DFT results

* cotunnite-type strontium dihydride (Pnma, No. 62): PBE0 formation energy -0.62 eV/atom; vs observed: formation enthalpy = -42.3 kcal/mol (distorted PbCl2 type)
* iron dibromide (P-3m1, No. 164): MACE-MPA-0 (a learned potential that was trained on PBE), at its own relaxed structure and not DFT's formation energy -0.43 eV/atom; vs observed: formation enthalpy = -249.8 kJ/mol (298 K)
* Re4Si7 (Cm, No. 8): HSE06 hybrid DFT calculated band gap 0.37 eV; vs observed: ReSi1.75 (alloy, triclinic, P1): band gap = 0.12 eV (298 K, indirect, optical measurements)
* Mn3O4 (I41/amd): r2SCAN+D3 (remark: D3 may have made this false; the highest of several in any direction; with HSE06's ε∞) LO phonon at Γ 712 cm⁻¹
* D022 VPt3 (I4/mmm, No. 139): r2SCAN meta-GGA spin moment of V 1.36 μB; vs observed: VPt3 (phase not stated): ordered moment = 1 μB (for V, 1.7 K, atomically ordered)
* magnesiochromite (magnesium chromite): DFT (PBE) volume 10.6 Å³/atom; vs observed: volume = 10.33 Å³/atom (diffraction)
* rock-salt manganous sulfide: OFR2 spin moment of Mn 4.12 μB; vs observed: ordered moment = 5 μB (α, for Mn, low temperature, neutron diffraction)
* NaCrSi2O6 (C2/c): AM05 isotropic shear modulus 72.7 GPa, isotropic Young's modulus 182 GPa, isotropic Poisson's ratio 0.252, elastic constant C11 209 GPa, elastic constant C12 87.6 GPa, elastic constant C13 56.3 GPa
* diphosphorus pentaselenide (P21/c, No. 14): r2SCAN meta-GGA lattice constant a 7.073 Å, lattice constant b 21.166 Å, lattice constant c 5.976 Å, cell angle β 114.21 degrees
* NaI (Fm-3m): vdW-DF2 TO phonon at Γ 104 cm⁻¹; vs observed: zone-centre TO phonon = 115.7 cm⁻¹ (300 K)
* α-chromium sesquioxide: DFT-LDA (remark: the highest of several in any direction) LO phonon at Γ 691 cm⁻¹
* BaAl4Se7 (Pc, No. 7): HSE06 hybrid DFT lattice constant a 7.689 Å, lattice constant b 6.584 Å, lattice constant c 14.902 Å, cell angle β 120.88 degrees